First-principles data

PET-MAD-S 1.6 (machine-learned potential) predicts that LiZrIn6 in P4/mmm has a lowest zone-centre optic mode frequency (negative when imaginary) of 67.96 cm⁻¹. PBEsol predicts that CuAl2AsS2 in I-4m2 has a me* of 0.26 m₀. PBEsol gives SrMn2NAs in Cmcm (lattice fixed to that of CaMn2NAs) (remark: without LO-TO splitting) a highest optical phonon frequency at Γ of 769 cm⁻¹. MACE-MPA-0 (machine-learned potential) predicts that AgBi2AsS2 in I-4m2 (at 1 GPa) has a lowest zone-centre optic mode frequency (negative when imaginary) of 33.75 cm⁻¹. LDA predicts that MgScAlO4 in Imma (remark: doubtful: it includes the strain energy of another functional's geometry) has an E_f of -3.54 eV per atom. r2SCAN gives Zn6S5O in Pm (remark: without LO-TO splitting) a highest optical phonon frequency at Γ of 456 cm⁻¹. AM05 predicts that Zn4HgO5 in I4/m has a cell volume per atom of 10.8 Å³/atom. r²SCAN+rVV10 gives Cd3PbTe4 in Pmm2 (remark: doubtful) a me* of 0.26 m₀. MS2 gives Hf2MoAu in Fm-3m a calculated band gap Eg of 0.00 eV. r²SCAN+rVV10 gives NbIrCo2 in P4/mmm (biaxial ε∥ = -1.6%, (110) plane) a DOS near EF (about ±0.2 eV) of 0.688 states/eV per atom, an average Fermi velocity of 3.438 10⁵ m/s, a strain energy of 12.36 meV/atom and a ⟨σ∥⟩ (tension positive) of -9.686 GPa. r²SCAN+SOC gives In5Ga2As3Bi4 in R3m a DOS near EF (about ±0.4 eV) of 0.107 states/eV per atom. PET-OMat-S (machine-learned potential) predicts that CsRb3AuBr3 in Amm2 has a speed of sound (shear waves, polycrystal) of 1.209 km/s and a Debye temperature ΘD from the average sound velocity of 112.3 K. PET-OMAD-S (machine-learned potential) predicts that CdPbSb2 in I-42d has a cell volume per atom of 35.7 Å³/atom. r²SCAN+D4 gives KHgBiBr3Cl3 in P1 (remark: doubtful) a reciprocal of the direction-averaged inverse hole effective mass of 2.779 m₀. HSE06 gives wurtzite-derived Mg2SbN3 in Cmc21 a calculated band gap Eg of 2.70 eV. r²SCAN+D3(BJ) predicts that MgZn2Te3 in P-3m1 has a DOS near EF (about ±0.2 eV) of 0.341 states/eV per atom. HSE06 gives NaBiZr2O6 in Imm2 a calculated band gap Eg of 4.28 eV. PBEsol gives lithium hexafluoroplumbate(IV) in P-31m a c33 of 98.41 GPa, a c44 of 43.20 GPa, a Poisson's ratio (Voigt–Reuss–Hill average) of 0.259, a longitudinal wave velocity of the polycrystalline aggregate of 4.290 km/s, a speed of sound (shear waves, polycrystal) of 2.447 km/s and a Debye temperature ΘD from the average sound velocity of 359.4 K. LDA gives Sb2S2Se in R-3m (-2.25% biaxial strain in the (0001) plane, other dimensions held) (remark: doubtful: it relaxed to a cell whose proportions differ from the given one's by over 8%; without LO-TO splitting) a highest optical phonon frequency at Γ of 296 cm⁻¹. MACE-MPA-0 (machine-learned potential) predicts that Mg2CdZnO4 in R3m has a GH of 68.46 GPa, an E_Hill of 178.2 GPa, a c11 of 248.7 GPa, a c12 of 100.6 GPa, a c13 of 91.85 GPa and a c33 of 280.1 GPa. HSE06 gives Na4Au2PSb in Amm2 an E_f of -0.50 eV per atom. PBEsol predicts that AlB3N4 in P-4m2 (+1.5% uniaxial strain along [110]) has a cell volume per atom of 7.0 Å³/atom. Experimentally, Ga2Te5 (I4/m) has a smallest direct gap of 1.36 eV (film, optical absorption corrected for scattering). DD-PBE0 gives digallium pentatelluride in I4/m (+2.4% (001) biaxial strain, out-of-plane dimension fixed) a calculated band gap Eg of 1.49 eV. SevenNet-0 (machine-learned potential) gives La3CuO6 in P2/m a bulk modulus B of 108 GPa.